Simulation summary

crystal, space group, case, lab value, method, remark, result
cubic V2NbFe, Fm-3m, -, -, HSE06 hybrid DFT, -, lowest optical phonon frequency at Γ (imaginary shown as negative) 226.3 cm⁻¹
monoclinic NaTl2TaO4, Cm, -, -, SevenNet-l3i5 (machine-learned potential), without LO-TO splitting, maximum zone-center phonon frequency (no LO-TO splitting) 795 cm⁻¹
trigonal ditantalum silicide, P-3m1, -2% biaxial strain in the (10-10) plane, "unstrained Ta2Si (I4/mcm): band gap = 0 eV (metallic, no gap)", r2SCAN meta-GGA, -, calculated VBM–CBM gap 0.00 eV
Li3Ti3Ir3SnSi2, Imm2, "+2.25% biaxial strain in the (100) plane, other dimensions held", -, HSE06 hybrid DFT, -, average distance from each atom to its closest neighbor 2.575 Å; shortest Si–neighbor distance in the first coordination shell 2.600 Å; maximum first-shell Si–neighbour separation r_max 2.671 Å
NbOI3, C2/m, -, -, DFT (PBEsol), -, calculated VBM–CBM gap 0.55 eV
trigonal nickel diselenide, P-3m1, +2.4% biaxial strain in the (0001) plane, unstrained NiSe2 (Pa-3): volume = 17.67 Å³/atom (diffraction), r2SCAN+D3(BJ), -, average volume per atom 18.3 Å³ per atom
monoclinic La2GaSbTe6, Cm, -, -, r2SCAN+D3(BJ), doubtful: the gap is so narrow that the bands may be inverted, electron effective mass 0.30 m₀
ZnHg3S4, Amm2, on the lattice of ZnHg3Se4, -, HISS, -, calculated VBM–CBM gap 1.18 eV
rhombohedral Sc2InSe, R-3m, -, -, r2SCAN meta-GGA, -, lattice parameter a 3.688 Å; c-axis length 22.82 Å; mass per unit volume 5.258 g/cm³; average distance from each atom to its closest neighbor 2.776 Å
tetragonal Co2ZnSi2, P4/mbm, -, -, r2SCAN meta-GGA, -, mass per unit volume 6.951 g/cm³; average distance from each atom to its closest neighbor 2.384 Å; lattice parameter a 6.682 Å; c-axis length 2.562 Å; average nearest-neighbor distance at the 14-coordinate Zn site 2.728 Å
3R-niobium disulfide, R3m, -, -, GFN1-xTB (tight binding), doubtful: it relaxed to a cell whose proportions differ from the given one's by over 8%, density of electronic states g(E) within roughly 0.4 eV on either side of the Fermi level 0.992 states/eV per atom; highest phonon frequency at q = 0 for the cell used in the calculation 341.4 cm⁻¹
cubic gallium nitride, -, -1.6% biaxial strain in the (001) plane, unstrained GaN (P63mc): volume = 11.52 Å³/atom (diffraction), Stillinger-Weber (force field), -, average volume per atom 11.3 Å³ per atom
monoclinic SrZn2Cl6, C2/m, -, -, DFT (PBEsol), -, electron effective mass 0.51 m₀
Zr2InN MAX phase, -, "+1.5% biaxial strain in the (0001) plane, other dimensions held", -, PET-OMat-S (machine-learned potential), -, lowest optical phonon frequency at Γ (imaginary shown as negative) 56.94 cm⁻¹
orthorhombic Ti2NbAl3, Cmmm, -, -, PET-MAD-S 1.6 (machine-learned potential), -, Voigt–Reuss–Hill shear modulus 51.07 GPa; VRH Young's modulus 134.0 GPa; ν (Hill average) 0.312; v_L (polycrystal) 6.379 km/s; isotropic aggregate V_S 3.337 km/s; θ_D from elastic constants 438.6 K
tetragonal BaZn2GaSn, I4mm, -, -, SevenNet-0 (machine-learned potential), doubtful: it relaxed to a cell whose proportions differ from the given one's by over 8%, average volume per atom 24.5 Å³ per atom
cubic Cu4SeO, P-43m, -, -, DFT-LDA, -, average volume per atom 16.3 Å³ per atom
B2 VRu, Pm-3m, -, -, WC, -, formation energy -0.22 eV/atom
hexagonal Zr2Mo3N5, P-6m2, -, -, HSE06 hybrid DFT, doubtful: it includes the strain energy of another functional's geometry, formation energy -0.71 eV/atom
Rb6ICl5, P-62m, -, -, DFT (PBEsol), -, average volume per atom 37.1 Å³ per atom
monoclinic ScY2AlN4, P2/m, -, -, TM, doubtful: the gap is so narrow that the bands may be inverted, direction-averaged hole mass m_h (harmonic mean) 0.354 m₀
Mg2Sc2Ni, I4/mmm, -1% biaxial strain in the (001) plane, -, r2SCAN meta-GGA, -, density of electronic states g(E) within roughly 0.2 eV on either side of the Fermi level 0.521 states/eV per atom; E_strained − E_unstrained 0.791 meV/atom; avg. in-plane stress (+ = tension) -0.477 GPa
hexagonal MoRu3Co2, P-6m2, -, -, HISS, -, calculated VBM–CBM gap 0.00 eV
rhombohedral MgHgS2, R-3m, -, -, r2SCAN+D3(BJ), -, lowest optical phonon frequency at Γ (imaginary shown as negative) 83.13 cm⁻¹; mean high-frequency relative permittivity 5.440; isotropically averaged refractive index n(λ → ∞) 2.332; refractive index difference n_e − n_o 0.829
monoclinic K2H2Se, C2/c, -, -, DFT (PBEsol), -, K_0 18 GPa
orthorhombic TaNbCN, Imm2, -, -, MACE-MPA-0 (machine-learned potential), -, formation energy -0.63 eV/atom
orthorhombic TaNi, Cmcm, -, -, r2SCAN meta-GGA, -, average volume per atom 14.3 Å³ per atom
monoclinic Sc3HfNb2P6, C2/m, -, -, AM05, -, calculated VBM–CBM gap 0.00 eV
La3As2Bi, P-3m1, -, -, DFT (PBEsol), -, formation energy -1.36 eV/atom
Ge2BiSbTe5, Cm, -, -, SG4, -, average volume per atom 29.9 Å³ per atom
K2NiF4-type Ba2ZrO4, -, -3% biaxial strain in the (001) plane, -, r2SCAN meta-GGA, -, calculated VBM–CBM gap 3.84 eV
Sr3Bi2O8, R-3m, -, -, MS-B86bl, -, average volume per atom 17.7 Å³ per atom